Calculated properties

Calculations on LaBiO₃ in R3c (-1% uniaxial strain along [0001]) with PBEsol yield an energy relative to the unstrained cell of 0.347 meV/atom and a uniaxial stress, positive in tension of -0.450 GPa.
Calculations on ScIn₂GaO₆ in R3 with PBE (remark: doubtful: it includes the strain energy of another functional's geometry) yield a formation energy of -2.06 eV/atom.
With PBEsol, we obtain for TiSi3O8 in P3m1 (remark: doubtful) an electron effective mass of 4.39 m_e.
With r2SCAN, we obtain for a sheet of HfZrS₂Se₂ an ionization potential of 6.17 eV.
Calculations on GaSe in C2/m with GW (G0W0@PBE) yield a calculated band gap of 1.59 eV. Measurements on GaSe (phase not stated) find a band gap of 2.0 eV (approximate value).
Calculations on Ti₃C₂Si in P6₃/mmc with PBE yield a volume of 12.1 Å³/atom. Experimentally, it has a volume of 12.06 Å³/atom (diffraction).
Calculations on MnCl₂ in C2/m (+0.75% shear strain between [100] and [010]) with rev-vdW-DF2 yield a largest spin moment on one atom of 4.401 μB, an energy relative to the unstrained cell of 0.075 meV/atom and a shear stress of 0.143 GPa.
Calculations on InScN₂ in P3m1 with MS2 yield an electron effective mass of 0.20 m_e.
With PBEsol, we obtain for Fe4Pd in Fmmm a formation energy of 0.08 eV/atom.
With revPBE, we obtain for rutile (TiO₂) (remark: doubtful: it includes the strain energy of another functional's geometry) an energy relative to the P42/nmc structure of -119.1 meV/atom.
Calculations on FeZnPBr in Pm (-0.8% biaxial strain in the (100) plane) with PBE yield a volume of 18.6 Å³/atom.
Calculations on WMoO₅ in I4mm with r2SCAN yield a formation energy of -1.99 eV/atom.